DFT results

## rhombohedral HfTi3C2S3 in R3m, #160
r2SCAN results
ΔH_f: -1.30 eV per atom

## monoclinic CsAlTe2 in C2/c, #15
r2SCAN+rVV10 results
ΔH_f: -1.01 eV per atom

## tetragonal Zn2BPN4 in I-4, #82
r2SCAN results
ΔH_f: -0.66 eV per atom

## monoclinic Cs15AgCa16I16Br32 in Cm, #8
r2SCAN0 results
ΔH_f: -2.15 eV per atom

## cubic LaPd2 in Fd-3m, #227
r2SCAN results
ΔH_f: -0.80 eV per atom

## hexagonal Ru5Si in P-62m, #189
r2SCAN results
ΔH_f: -0.03 eV per atom

## trigonal InCrNbO7 in P-3, #147
r2SCANh results
ΔH_f: -2.03 eV per atom

## gamma-Nb4N3 in I4/mmm
r2SCAN results
ΔH_f: -1.14 eV per atom

## GeTe2 in P-3m1
r2SCAN+rVV10 results
ΔH_f: 0.05 eV per atom

## rhombohedral TaNi4Al3 in R-3m, #166
r2SCAN results
ΔH_f: -0.53 eV per atom

## TaCr2 in Fd-3m
r2SCAN results
ΔH_f: 0.06 eV per atom
lab value: formation enthalpy -27 kJ/mol (at 298 K, from earlier thermochemical measurements)

## orthorhombic LiTi2N3 in Immm, #71
PBEsol results
ΔH_f: -1.53 eV per atom